Computed values

K2Cu2STe (Amm2)
functional: HSE06 hybrid DFT
calculated energy gap: 2.4 eV

Al2TeSe (P-3m1)
functional: GW (G0W0 from r²SCAN)
calculated direct band gap: 2.660 eV

Mg2CdHg2Te5 (C222)
functional: HSE06 hybrid DFT
calculated energy gap: 1.4 eV

titanium hafnium sulfide TiHf2S6 (P-31m)
functional: r²SCAN+rVV10
atomic volume: 21 Å³/atom

Y3MnO (P4/mbm)
functional: PET-OMat-S (machine-learned potential)
remark: without LO-TO splitting
top zone-centre optical mode: 333 cm^-1

Hg2Cd2S3Se (Pm)
functional: TASK
remark: doubtful
hole eff. mass (directional harmonic avg.): 0.295 m_0

TaNb2WS8 (P-6m2)
functional: r²SCAN-L
density of states within about 0.4 eV of the Fermi energy: 0.525 states/eV per atom

C12H10Br2ZnN2O4 (P-1)
functional: vdW-DF3-opt1
hole eff. mass (directional harmonic avg.): 0.991 m_0

B2 PdTi, external pressure of 7.5 GPa
functional: DFT (PBEsol)
atomic volume: 15 Å³/atom
measured: PdTi (Pm-3m) at ambient pressure: volume 16.08 Å³/atom (diffraction)

lanthanum scandium aluminum oxide LaScAl2O6 (P-3m1)
functional: evGW0@r²SCAN
calculated energy gap: 5.4 eV

intermetallic CoPt3Ni4 (Imm2), +2% (100) biaxial strain, out-of-plane dimension fixed
functional: r2SCAN meta-GGA
net spin moment: 0.8 μB/atom

strontium magnesium oxide SrMg2O3 (Immm)
functional: mBJ
hole eff. mass (directional harmonic avg.): 1.125 m_0

intermetallic Mn2Fe5Pt3 (P2/m)
functional: PBEsol+SOC
remark: doubtful
density of states within about 0.2 eV of the Fermi energy: 0.977 states/eV per atom
largest on-site spin moment: 2.691 Bohr magnetons
largest orbital moment magnitude on any atom: 0.065 Bohr magnetons

K2O8IBr (I-4m2)
functional: MACE-MPA-0+D3(BJ) (machine-learned potential)
atomic volume: 19 Å³/atom

MnGeO2 (Cmc21)
functional: HSE06 hybrid DFT
net spin moment: 0.0 μB/atom

CaLa2MnO6 (R-3)
functional: AM05
calculated energy gap: 1.7 eV

Al6BP7 (R3m)
functional: PET-OMat-S (machine-learned potential)
lowest zone-center optical phonon frequency (negative if imaginary): 57.13 cm^-1

Y6ScInN8 (P2/m)
functional: HSE06 hybrid DFT
calculated direct band gap: 1.473 eV

intermetallic Ag8Pd (P-3m1)
functional: DFT (PBEsol)
E_f: 0.0 eV atom⁻¹

Hf3Sn (Cmcm)
functional: BEEF-vdW
density of states within about 0.2 eV of the Fermi energy: 0.776 states/eV per atom

CuPN2 (I-42d), +2.4% biaxial strain in the (001) plane
functional: PET-MAD-S 1.6 (machine-learned potential)
E_strain: 7.345 meV/atom
mean in-plane stress (negative in compression): 4.898 GPa

intermetallic Rh7Au (Fm-3m)
functional: HSE06 hybrid DFT
density of states within about 0.2 eV of the Fermi energy: 1.077 states/eV per atom
Voigt–Reuss–Hill shear modulus: 122.3 GPa
Young's modulus E in the Hill approximation: 318.3 GPa
elastic stiffness constant C11: 400.8 GPa
elastic stiffness constant C12: 199.3 GPa
elastic stiffness constant C44: 139.3 GPa

chalcopyrite MgSiP2
functional: GW (G0W0 from r²SCAN)
calculated direct band gap: 2.196 eV
measured: band gap 2.03 eV (chalcopyrite, 298 K, pseudodirect, E perpendicular to c, photoconductivity)

BAl2N2As (P3m1)
functional: DFT (PBEsol)
hole eff. mass (directional harmonic avg.): 0.325 m_0
Voigt–Reuss–Hill shear modulus: 108.3 GPa
Young's modulus E in the Hill approximation: 267.3 GPa
elastic stiffness constant C11: 352.1 GPa
elastic stiffness constant C12: 94.99 GPa